r²SCAN+U run on hausmannite (manganomanganic oxide) finished: atomic volume = 11.3 A^3/atom [observed: volume = 11.16 Å³/atom (diffraction)]